{"compound": "As4SSe5", "space_group": "C2/m", "method": "HSE06", "remark": "doubtful: it includes the strain energy of another functional's geometry", "enthalpy of formation [eV per atom]": 0.00}
{"compound": "melilite-type Ca2ZnGe2O7", "method": "sX-LDA", "theoretical energy band gap [eV]": 4.75}
{"compound": "MoS3", "space_group": "Pnma", "system": "+1.2% biaxial strain in the (001) plane", "method": "B3LYP", "theoretical Eg^dir [eV]": 2.372}
{"compound": "AsSb5", "space_group": "Cm", "method": "r2SCAN+D3(BJ)", "unit-cell edge length a [Å]": 12.10, "cell length b [Å]": 4.110, "lattice parameter c [Å]": 8.735, "D_calc [g/cm3]": 5.991, "mean distance to the closest neighbouring atom [Å]": 2.772, "∠(a, c) of the conventional cell [deg]": 119.2}
{"compound": "RhSn", "space_group": "Pnma", "system": "biaxially strained by +2.4% in the (100) plane", "method": "r2SCAN", "unit-cell edge length a [Å]": 5.707, "cell length b [Å]": 3.999, "lattice parameter c [Å]": 6.765, "D_calc [g/cm3]": 9.534, "mean distance to the closest neighbouring atom [Å]": 2.681, "min. Rh–1NN distance [Å]": 2.681}
{"compound": "CsCrS2O8", "space_group": "P-3", "method": "DD-r2SCANH", "net magnetic moment μ [μB/atom]": 0.25, "measured": "saturation moment per atom = 0.25 μB (powder, 1.8 K, magnetisation against field)"}
{"compound": "Cs2Na2Mg4Sb3As", "space_group": "I4mm", "method": "PET-OMAD-S (machine-learned potential)", "VRH shear modulus G [GPa]": 9.29, "polycrystalline Young's modulus (Hill) [GPa]": 23.69, "C11 [GPa]": 42.51, "C12 [GPa]": 13.42, "C13 [GPa]": 9.52, "C33 [GPa]": 19.87}
{"compound": "GaAl3N2P2", "space_group": "P3m1", "system": "biaxially strained by -0.75% in the (11-20) plane", "method": "PBEsol", "V/N [Å3/atom]": 15.1}
{"compound": "PtPdAgIn", "space_group": "Pmmm", "method": "optB86b-vdW", "DOS within ~0.2 eV of EF [states/eV per atom]": 0.209}
{"compound": "Al2SeSCl2", "space_group": "Pm", "system": "+1.2% axial strain in the [010] direction", "method": "r2SCAN+D4", "remark": "doubtful", "hole effective mass (harmonic mean over directions) [m_0]": 1.531}
{"compound": "Ca6Ga2O", "space_group": "Fm-3m", "method": "HSE06", "V/N [Å3/atom]": 26.2}
{"compound": "TaCoSe5", "space_group": "Cmcm", "system": "+0.75% uniaxial strain along [100]", "method": "HISS", "DOS within ~0.4 eV of EF [states/eV per atom]": 0.318}